Calculated properties

* VCoB₃ (space group Cmcm, no. 63): r²SCAN volume 8 A^3/atom; vs experiment: volume 7.95 Å³/atom (diffraction)
* LiInI₂ (space group R-3m, no. 166): r²SCAN+rVV10 mass density 4.67 g/cm^3, energy of cohesion 2.67 eV per atom
* GeSbAsO6 (space group P312): r²SCAN+rVV10 mass density 5.92 g/cm^3, energy relative to the most stable decomposition products 79 meV per atom, energy of cohesion 4.52 eV per atom
* NaCaBi (space group Pnma, no. 62): HSE06+D3 volume 28 A^3/atom
* Ni3Zn5 (space group Cmmm): r²SCAN hyperbolic window width ΔE 0.00 eV, CIELAB chroma C*ab 9, L* 73, red–green coordinate a* 9, b* 1, smallest principal plasma frequency ħω_p 5.22 eV
* α-zirconium nitride iodide: derived from perturbation theory for the dielectric response (r²SCAN) Δn (in-plane) 0.275
* Sr₃Ir₄In₄ (space group I-43m, no. 217): r²SCAN volume 25 A^3/atom
* TiCuGa (space group P63/mmc): r²SCAN+rVV10 mass density 7.07 g/cm^3, energy relative to the most stable decomposition products -23 meV per atom, energy of cohesion 4.42 eV per atom, density of states at the Fermi energy 0.61 per eV per atom
* Ta₂TcSbS₆ (space group C2/m, no. 12): optB86b-vdW volume 20 A^3/atom
* BeAl₂O₄ (beryllium aluminate) (space group R32, no. 155): r²SCAN formation energy per atom -3.1 eV per atom; vs experiment: BeAl2O4 (orthorhombic, Pnma): formation enthalpy -2299 kJ/mol
* Ba5Nb8O18 (space group P4/mmm): r²SCAN formation energy per atom -3.0 eV per atom
* TiNF (titanium nitride fluoride) (space group Pbcm, no. 57): r²SCAN+rVV10 volume 10 A^3/atom
* Mg₇CdTa₄O₁₈ (space group P3, no. 143): r²SCAN+rVV10 mass density 6.56 g/cm^3, energy relative to the most stable decomposition products 11 meV per atom, energy of cohesion 6.31 eV per atom
* CuAl₂Te₃I (space group Cm, no. 8): r²SCAN+rVV10 volume 31 A^3/atom
* Ga8P6Se2S (space group C2221): a calculation of effective masses (r²SCAN on HSE06's structure, without spin-orbit coupling) avg. mh* 0.79 mₑ, mh* along the lightest direction 0.73 mₑ, highest hole effective mass in any crystal direction 0.90 mₑ, m*_DOS,h 1.64 mₑ, separation ΔE between the top valence band and the next lower band at the hole band edge 0.01 eV, minimum energy spacing between the highest and second-highest valence bands near the band edge 0.00 eV
* BaSrSb (space group I4/mmm, no. 139): r²SCAN+rVV10 magnetic moment 0.0 μB/atom
* SrGa₂Te₄ (space group I-4, no. 82): r²SCAN+rVV10 theoretical smallest direct band-gap energy Eg,dir 1.97 eV; vs experiment: SrGa2Te4 (I4/mcm): band gap 0.93 eV (powder, 295 K, diffuse reflectance)
* NaLiCdO₂ (space group P3m1, no. 156): r²SCAN volume 12 A^3/atom
* NiCuSn₂ (space group P6₃/mmc, no. 194): r²SCAN r2SCAN resistivity of a square wire of width 8 nm at 300 K 19.2 micro-ohm cm
* Hf₃CTe (space group Cmcm, no. 63): r²SCAN formation energy per atom -0.8 eV per atom
* NaMgZn₃P₃ (space group R3m, no. 160): PBEsol mass density 3.70 g/cm^3
* LaGaSb₂ (space group C222₁, no. 20), element: Sb: r²SCAN, with a core hole mean Sb 3d5/2 BE (with core hole) 527.04 eV, largest Sb 3d5/2 core-level shift between any two sites 0.54 eV
* Ba2P2O7 (space group P-62m): r²SCAN magnetic moment 0.0 μB/atom
* Al₃AsS₃ (space group Pmm2, no. 25), gap: HSE06, wavelength: 589, thickness: 500: r²SCAN with independent particles and HSE06's gap, where absorption reaches 1 per μm (remark: by direct transitions alone, 1.00 eV above the indirect gap) photon energy at which the absorption coefficient reaches 1 μm⁻¹ 3.66 eV
* NaCrSn₂Se₆ (space group P-31m, no. 162): r²SCAN+rVV10 formation energy per atom -0.7 eV per atom
* RbKAu₂ (space group Fm-3m, no. 225): r²SCAN+rVV10 mass density 6.96 g/cm^3, energy relative to the most stable decomposition products 38 meV per atom, energy of cohesion 2.58 eV per atom, density of states at the Fermi energy 0.01 per eV per atom
* CsLi₂Cl₃ (space group Imm2, no. 44): r²SCAN volume 25 A^3/atom
* Rb2Te5 (space group Cmcm): HSE06 theoretical band gap 0.7 eV
* CaNi₂P₂ (space group I4/mmm, no. 139): phonons alone in PBEsol, at 300 K electronic mean free path ℓ at T = 300 K 10.9 nm
* Ti₂NbB₄ (space group Immm, no. 71): r²SCAN room-temperature resistivity 13 micro-ohm cm
* cubic nickel diphosphide (space group Pa-3, no. 205): HSE06 Heyd–Scuseria–Ernzerhof (HSE06) energy gap Eg 0.00 eV; vs experiment: NiP2 (monoclinic, C2/c): band gap 0.5 eV (polycrystal, thermal gap extrapolated to 0 K, resistivity vs temperature)
* RbRhP (space group P4/nmm): vdW-DF3-opt2 volume 28 A^3/atom